DFT results

With PBE, we obtain for tetragonal SiO2 in I41/amd (remark: without LO-TO splitting) a highest zone-center phonon frequency of 895 cm⁻¹. Experimentally, SiO2 (rutile (stishovite), P42/mnm) has a highest zone-centre phonon of 967 cm⁻¹ (Raman scattering).

With HSE06@PBE, we obtain for hexagonal GaB5N3P3 in P-6m2 (at 1.5 GPa) a calculated band gap of 0.90 eV.

Calculations on Ga2AlN3 in P3m1 (+3% uniaxial strain along [11-20], other dimensions held) with r2SCAN+D3(BJ) yield a mean electron effective mass of 0.20 electron masses.

With PBEsol, we obtain for orthorhombic Na2GeO3 in Cmc21 (+1.5% biaxial strain in the (001) plane) a lattice constant a of 11.06 Å, a lattice constant b of 6.362 Å, a lattice constant c of 4.858 Å, a density of 3.239 g/cm³, a mean distance to the nearest neighbour of 1.952 Å and a shortest distance from O to its first shell of neighbours of 1.735 Å. Experimentally, Na2GeO3 (Cmc21) has a = 10.85, b = 6.21, c = 4.91 Å (diffraction, on the paper's own axes). Experimentally, unstrained Na2GeO3 (orthorhombic, Cmc21) has a density of 3.31 g/cm³.

Calculations on cubic NaAg2 in Fd-3m (at 2.5 GPa) with PBEsol yield a volume of 19.4 Å³ per atom. When NaAg2 (Fd-3m) at ambient pressure is measured, the volume is 20.72 Å³/atom (diffraction).

With r²SCAN, we obtain for trigonal SrGa2H2 in P-3m1 a formation energy of -0.52 eV per atom.

Calculations on 2H-InAs (at 2 GPa) with HSE06 yield a calculated smallest direct gap of 0.396 eV. Experimentally, InAs (wurtzite, P63mc) has a band gap of 0.48 eV (nanostructure, 10 K, polarized photocurrent spectroscopy).

Calculations on rhombohedral Mn2NiCu in R3m with PBEsol yield a calculated band gap of 0.00 eV.

Calculations on Cs2AgSbCl6 double perovskite in Fm-3m (+3% biaxial strain in the (001) plane) with HSE06@PBE yield a calculated smallest direct gap of 3.267 eV.

Calculations on orthorhombic GeSi2 in Imma (at 4.5 GPa) with PBEsol yield a lattice constant a of 3.841 Å, a lattice constant b of 11.52 Å, a lattice constant c of 5.428 Å, a density of 3.561 g/cm³, a mean distance to the nearest neighbour of 2.335 Å and a shortest distance from Si to its first shell of neighbours of 2.318 Å.

Calculations on cubic SrI2 in Fm-3m with PBE+D3(BJ) yield a calculated band gap of 3.08 eV.

Calculations on hexagonal Co7Ge4 in P-6m2 (+0.5% biaxial strain in the (0001) plane) with LDA yield a net magnetic moment of 0.18 μB per atom.

Calculations on CdCoO2 in Cmmm with PBE yield a density of 7.157 g/cm³, a mean distance to the nearest neighbour of 2.258 Å, a lattice constant a of 6.487 Å, a lattice constant b of 9.254 Å, a lattice constant c of 3.144 Å and a mean distance from the Co site to its 6 nearest neighbours of 2.277 Å.

With PBEsol+D3(BJ), we obtain for CuCd5O6 in P31m (remark: doubtful) a density of states within about 0.4 eV of the Fermi level of 0.327 states/eV per atom and a spin polarisation near the Fermi level of -64.75 %.

With PBEsol, we obtain for cubic La3Pd3As4 in I-43d a volume of 21.5 Å³ per atom.

With PBEsol, we obtain for rhombohedral ScBiFe2O6 in R3 (at 3 GPa) a net magnetic moment of 0.00 μB per atom.

Calculations on cubic Gd6Pd7Ga8Al8 in Fm-3m with PBE+U yield a volume of 18.5 Å³ per atom.

Calculations on orthorhombic CdSnSbCl in Amm2 with PBEsol yield a volume of 25.3 Å³ per atom.

Calculations on orthorhombic AgCuO4 in Imma (-2% uniaxial strain along [010]) with MACE-MPA-0 (machine-learned potential) yield a volume of 14.2 Å³ per atom.

Calculations on wurtzite SiGe in P63mc with PBEsol yield an elastic Debye temperature of 451.5 K.

Calculations on hexagonal ReVS2Se2 in P-6m2 with PBE+D3(BJ) yield a density of states within about 0.2 eV of the Fermi level of 0.638 states/eV per atom, a spin polarisation near the Fermi level of -11.20 % and a largest spin moment on one atom of 0.697 μB.

With GFN1-xTB (tight binding), we obtain for monoclinic ordered MoSe1.75Te0.25 in Pm (+1.5% biaxial strain in the (001) plane) (remark: doubtful: it relaxed to a cell whose proportions differ from the given one's by over 8%) a mean electron effective mass of 1.07 electron masses.

Calculations on wurtzite GaAs in P63mc with GFN1-xTB (tight binding) yield a shear modulus (Hill average) of 28.40 GPa, a Young's modulus (Hill average) of 72.52 GPa, an elastic constant C11 of 95.50 GPa, an elastic constant C12 of 36.29 GPa, an elastic constant C13 of 26.42 GPa and an elastic constant C33 of 118.2 GPa. When GaAs (F-43m) is measured, the shear modulus is 47 GPa (polycrystal, 298 K) and the Young's modulus is 117 GPa.

Calculations on LiNbS3 in C2/m with LAK (remark: doubtful: it includes the strain energy of another functional's geometry) yield a formation energy of -1.14 eV per atom.